Calculations on a (101̄0)-oriented film of PtCrSb₂ (about 7 Å thick, with As for the outermost Sb) with DFT-PBEsol yield a magnetization M of 0.81 μ_B/atom.
Calculations on ordered In₀.₅Ga₀.₅Se(110) [P4/mmm] (5.7 Å film) with DFT-PBE (remark: doubtful: it includes the strain energy of another functional's geometry) yield a surface energy of 0.08 J m⁻².
Calculations on alpha-quartz silica(101̄0) [P3₂21] (11.4 Å film) with revPBE+D3(BJ) yield a calculated direct gap Eg,dir of 2.650 eV. When bulk SiO2 (P42/mnm) is measured, the optical gap is 8.75 eV (single crystal, 290 K, optical absorption threshold).
With rigid-ion Morse (force field), we obtain for SnSiGe₂O₈ [P1̄] an arithmetic mean of the Voigt and Reuss shear moduli of 143.9 GPa, a VRH-averaged elastic modulus E of 366.5 GPa, a Γ-point frequency of the computational cell's topmost phonon branch of 957.0 cm-1, a ΔH_mix relative to SnGeO₄ (P21/c) and SiGeO₄ (P21/c) of 21.79 meV/atom, a νH of 0.274 and a vL (polycrystal) of 8.791 km/s.